Calculated properties

SevenNet-0+D3(BJ) (machine-learned potential) gives orthorhombic SiS2 a volume of 23.7 Å^3/atom. Experimentally, SiS2 (Ibam) has a volume of 24.96 Å³/atom (diffraction).
PBEsol gives tetragonal Fe5CoSi2 (No. 115) a density of electronic states g(E) within roughly 0.2 eV on either side of the Fermi level of 0.555 states/eV per atom, a spin polarization P close to the Fermi level of 14.84 %, a maximum spin magnetic moment on a single atom of 2.527 μ_B, a MAE per atom (> 0 for easy axis) of -0.005 meV atom⁻¹, a magnetocrystalline anisotropy energy density (positive for an easy axis) of -0.074 MJ/m³ and an element-resolved orbital moment for the most magnetic element of 0.028 μ_B.
r2SCAN predicts that monoclinic GaFeTa2O8 (No. 8) has a net magnetization of 0.42 μ_B/atom.
MACE-MPA-0+D3(BJ) (machine-learned potential) predicts that Ga6As5Sb (P3m1) has a volume of 23.7 Å^3/atom.
HSE06 gives tetragonal KMg4PAs2 (No. 123) a cell parameter a of 4.389 angstrom, a lattice parameter c of 10.29 angstrom, a calculated density of 2.655 g/cm^3, an average nearest-neighbor distance ⟨d_NN⟩ of 2.757 angstrom, a minimum first-shell distance around Mg of 2.592 angstrom and a d_max from Mg to its first coordination shell of 2.733 angstrom.
r2SCAN predicts that orthorhombic Ga7P3As3Sb (No. 44) (keeping the In7P3As3Sb lattice) has an average nearest-neighbor distance ⟨d_NN⟩ of 2.616 angstrom and a ⟨d⟩ from the Ga site to its 4 NNs of 2.636 angstrom.
r2SCAN gives Ni3Sn-type Ti3In (under uniaxial strain of +1% in the [1-100] direction) a volume of 18.1 Å^3/atom.
PBEsol gives tetragonal RuFe3Al4 (No. 123) a polycrystalline transverse sound velocity of 4.070 km/s and a Debye temperature derived from elastic moduli of 588.8 K.
PBEsol predicts that tetragonal BaEu4Y4 (No. 139) (remark: without LO-TO splitting) has a top zone-centre optical mode of 115 cm-1.
r2SCAN gives tetragonal La3Fe2O3P2 (No. 139) a density of electronic states g(E) within roughly 0.2 eV on either side of the Fermi level of 0.355 states/eV per atom.
PBEsol gives hexagonal Au5Li (No. 189) an elastic constant C33 of 192.3 GPa, an elastic constant C44 of 23.66 GPa, a Poisson's ratio (Hill) of 0.405, a longitudinal wave speed c_L in a polycrystal of 3.252 km/s, a polycrystalline transverse sound velocity of 1.302 km/s and a Debye temperature derived from elastic moduli of 172.7 K.
PBEsol+DMFT predicts that hexagonal ZrNi7 (No. 187) (keeping the NbNi7 lattice) has a largest local d moment surviving at long times in the paramagnet of 0.252 μ_B, a max. d-shell μ_inst of 1.046 μ_B and an effective mass enhancement of 1.750.
PET-OMat-S+D3(BJ) (machine-learned potential) predicts that orpiment (As2S3) (ε_biax = -1% in the (010) plane) has a strain energy per atom of 1.322 meV atom⁻¹ and an avg. in-plane stress (+ = tension) of -0.963 GPa.
HSE06 predicts that TaCoIr (P63/mmc) has a lowest optical phonon frequency at Γ (imaginary shown as negative) of 116.3 cm-1.
r²SCAN+D3(BJ) predicts that monoclinic C8H10N2 (No. 14) has a cell parameter a of 6.498 angstrom, a unit cell dimension b of 6.753 angstrom, a lattice parameter c of 8.753 angstrom, a calculated density of 1.296 g/cm^3, an average nearest-neighbor distance ⟨d_NN⟩ of 1.105 angstrom and a β (conventional cell) of 116.5 deg.
PBEsol predicts that orthorhombic Y4S3O4 (No. 38) (under an applied pressure of 4.5 GPa) has a hole conductivity effective mass (directional harmonic mean) of 0.892 m0.